Simulation summary

Pt2Ga3 in P-3m1, (0001) plane strained biaxially by -0.75% by PBEsol → resistivity from phonons at 300 K (in the basal plane) 12.48 μΩ cm, resistivity from phonons at 300 K (along c) 28.01 μΩ cm, electron-phonon coupling constant λ 0.338, electrons' mean free path at 300 K 12.05 nm
LaAl2Ge2 in P-3m1, uniaxially strained by -2% along [0001] by PBEsol → resistivity from phonons at 300 K (in the basal plane) 15.40 μΩ cm, resistivity from phonons at 300 K (along c) 100.4 μΩ cm, electron-phonon coupling constant λ 0.335, electrons' mean free path at 300 K 8.492 nm
KTiS2 in P-3m1 by PBEsol (remark: doubtful) → resistivity from phonons at 300 K (in the basal plane) 122.8 μΩ cm, resistivity from phonons at 300 K (along c) 652.6 μΩ cm, electron-phonon coupling constant λ 0.861, electrons' mean free path at 300 K 1.354 nm
HfZr2CN2 in P-3m1, keeping the HfNb2CN2 lattice by PBEsol → resistivity from phonons at 300 K (in the basal plane) 9.352 μΩ cm, resistivity from phonons at 300 K (along c) 10.27 μΩ cm, electron-phonon coupling constant λ 0.520, electrons' mean free path at 300 K 9.382 nm
B2 ruthenium aluminide, (111) plane strained biaxially by -2.25% by PBEsol → resistivity from phonons at 300 K (in the basal plane) 6.246 μΩ cm, resistivity from phonons at 300 K (along c) 6.548 μΩ cm, electron-phonon coupling constant λ 0.362, electrons' mean free path at 300 K 9.209 nm [experimental value: unstrained RuAl (Pm-3m): resistivity = 14.3 μΩ cm (polycrystal, 300 K, van der Pauw)]
CuAl3 in I4/mmm by PBEsol → resistivity from phonons at 300 K (in the basal plane) 4.576 μΩ cm, resistivity from phonons at 300 K (along c) 5.306 μΩ cm, electron-phonon coupling constant λ 0.434, electrons' mean free path at 300 K 13.33 nm
rock-salt yttrium monoselenide in Fm-3m, (001) plane strained biaxially by +1% by PBEsol → resistivity from phonons at 300 K (in the basal plane) 36.94 μΩ cm, resistivity from phonons at 300 K (along c) 31.00 μΩ cm, electron-phonon coupling constant λ 0.877, electrons' mean free path at 300 K 3.173 nm
D022 TaAl3 in I4/mmm by PBEsol (remark: doubtful) → resistivity from phonons at 300 K (in the basal plane) 24.33 μΩ cm, resistivity from phonons at 300 K (along c) 22.45 μΩ cm, electron-phonon coupling constant λ 0.121, electrons' mean free path at 300 K 30.07 nm [experimental value: resistivity = 141.9 μΩ cm]
tungsten phosphide (WP) in P-6m2 by r²SCAN → resistivity from phonons at 300 K (in the basal plane) 12.61 μΩ cm, resistivity from phonons at 300 K (along c) 7.542 μΩ cm, electron-phonon coupling constant λ 0.310, electrons' mean free path at 300 K 10.64 nm [experimental value: WP (Pnma): electron–phonon coupling constant = 0.453 (single crystal, by McMillan's formula, McMillan formula); WP (orthorhombic MnP-type (B31), Pnma): resistivity = 40 μΩ cm (single crystal, 295 K, four-probe resistivity)]
CaCu2Si2 in I4/mmm by PBEsol → resistivity from phonons at 300 K (in the basal plane) 9.587 μΩ cm, resistivity from phonons at 300 K (along c) 6.684 μΩ cm, electron-phonon coupling constant λ 0.262, electrons' mean free path at 300 K 14.86 nm
Al in Fm-3m, +0.8% biaxial strain in the (111) plane by r²SCAN → resistivity from phonons at 300 K (in the basal plane) 2.188 μΩ cm, resistivity from phonons at 300 K (along c) 2.263 μΩ cm, electron-phonon coupling constant λ 0.387, electrons' mean free path at 300 K 26.14 nm [experimental value: unstrained Al (Fm-3m): resistivity = 2.82 μΩ cm (300 K), electron–phonon coupling constant = 0.42 (inversion of superconducting tunnelling spectra); unstrained Al (fcc, Fm-3m): resistivity = 2.82 μΩ cm (293 K)]
VNbCB in P3m1 by r²SCAN → resistivity from phonons at 300 K (in the basal plane) 14.64 μΩ cm, resistivity from phonons at 300 K (along c) 12.03 μΩ cm, electron-phonon coupling constant λ 0.534, electrons' mean free path at 300 K 6.383 nm
NiAs-type SnCu, uniaxially strained by +2% along [0001] by r²SCAN → resistivity from phonons at 300 K (in the basal plane) 5.653 μΩ cm, resistivity from phonons at 300 K (along c) 7.439 μΩ cm, electron-phonon coupling constant λ 0.356, electrons' mean free path at 300 K 15.61 nm
alpha-hafnium, (0001) plane strained biaxially by -2% by PBEsol → resistivity from phonons at 300 K (in the basal plane) 33.94 μΩ cm, resistivity from phonons at 300 K (along c) 28.26 μΩ cm, electron-phonon coupling constant λ 0.418, electrons' mean free path at 300 K 4.896 nm [experimental value: unstrained Hf (P63/mmc): electron–phonon coupling constant = 0.34 (empirical, from tunnelling, Tc and specific heat); unstrained Hf (hexagonal, P63/mmc): resistivity = 32 μΩ cm (single crystal, in the basal plane, 273 K), resistivity = 32.7 μΩ cm (single crystal, along c, 273 K)]
iridium (Ir), ε_biax = +3% in the (001) plane, all other strains zero by PBEsol → resistivity from phonons at 300 K (in the basal plane) 6.127 μΩ cm, resistivity from phonons at 300 K (along c) 6.373 μΩ cm, electron-phonon coupling constant λ 0.498, electrons' mean free path at 300 K 6.610 nm [experimental value: Ir (Fm-3m): resistivity = 4.93 μΩ cm (273 K, ideal pure strain-free limit, residual resistivity subtracted); unstrained Ir (Fm-3m): resistivity = 5.26 μΩ cm (298 K), electron–phonon coupling constant = 0.34 (by McMillan's formula, from Tc and Debye temperature with mu* = 0.13)]
AlNbC2 in R-3m by PBEsol → resistivity from phonons at 300 K (in the basal plane) 19.85 μΩ cm, resistivity from phonons at 300 K (along c) 31.21 μΩ cm, electron-phonon coupling constant λ 0.509, electrons' mean free path at 300 K 8.033 nm